Simulation summary

| crystal | symmetry | system | functional | remark | volume per atom [A^3/atom] | experimental value |
|---|---|---|---|---|---|---|
| orthorhombic iodine | - | - | PET-MAD-S 1.6+D3(BJ) (machine-learned potential) | - | 40 | volume 41.15 Å³/atom (100 K, diffraction) |
| tetragonal VFe<sub>2</sub>Al | #123 | - | WC | - | 11 | - |
| Mg2Ni10As3P | C2 | - | DFT-PBEsol | - | 13 | - |
| tetragonal BaSr<sub>3</sub>Zr<sub>4</sub>O<sub>12</sub> | #111 | +0.5% biaxial strain in the (001) plane | DFT-r2SCAN | - | 14 | - |
| rhombohedral Zr<sub>2</sub>IrRu<sub>3</sub> | #166 | +0.75% biaxial strain in the (0001) plane | DFT-r2SCAN | - | 17 | - |
| rhombohedral Ag<sub>2</sub>Cu<sub>4</sub>Al | #160 | - | DFT-r2SCAN | - | 14 | - |
| CrRu2MgZn | Pmmn | +1.5% biaxial strain in the (100) plane | DFT-r2SCAN | - | 14 | - |
| Li3Ag2Cu | Amm2 | -1% biaxial strain in the (001) plane | r2SCAN+rVV10 | - | 15 | - |
| orthorhombic Al<sub>2</sub>TiN<sub>3</sub> | #65 | - | DFT-PBEsol | - | 9 | - |
| Mn3Se4 | Fd-3m | - | optPBE-vdW | not the ground state | 23 | - |
| Mo4MnGaSe8 | F-43m | -2% biaxial strain in the (111) plane | CHGNet 0.3.0 (machine-learned potential) | - | 20 | - |
| monoclinic Ti<sub>5</sub>Ir | #12 | - | HISS | - | 16 | - |
| monoclinic Ba<sub>3</sub>IrO<sub>6</sub> | #12 | +2.4% biaxial strain in the (010) plane | DFT-r2SCAN | - | 17 | - |
| trigonal Ga<sub>3</sub>AlPAs<sub>3</sub> | #156 | +2% biaxial strain in the (10-10) plane | GFN1-xTB (tight binding) | - | 24 | - |
| IrMo3PtRu | No. 38 | - | DFT-r2SCAN | - | 15 | - |
| cubic NbV<sub>4</sub>Rh | #216 | +3% uniaxial strain along [001] | DFT-r2SCAN | - | 14 | - |
| orthorhombic Ag<sub>5</sub>Si | #38 | +1% uniaxial strain along [100] | SCC-DFTB (tight binding) | - | 19 | - |
| orthorhombic Zn<sub>2</sub>SeS | #26 | - | DFT-PBEsol | - | 21 | - |
| orthorhombic Y<sub>2</sub>Sc<sub>2</sub>BiTe<sub>3</sub> | #65 | - | DFT-r2SCAN | - | 28 | - |
| hexagonal Sc<sub>3</sub>CoIn | #194 | -1.6% uniaxial strain along [1-100] | DFT-PBEsol | - | 20 | - |
| cubic ScMn<sub>2</sub> | #227 | - | DFT (LDA) | doubtful | 13 | - |
| CuAl2-type AgIn<sub>2</sub> | - | +1.5% uniaxial strain along [110] | DFT-HSE06 | - | 23 | unstrained AgIn2 (I4/mcm): volume 22.17 Å³/atom (diffraction) |
| cubic scandium dodecaboride | - | - | DFT-r2SCAN | - | 8 | volume 7.80 Å³/atom (diffraction) |
| trigonal Hg<sub>4</sub>Zn<sub>2</sub>S<sub>3</sub>Te<sub>3</sub> | #156 | at 6 GPa | DFT-r2SCAN | - | 26 | - |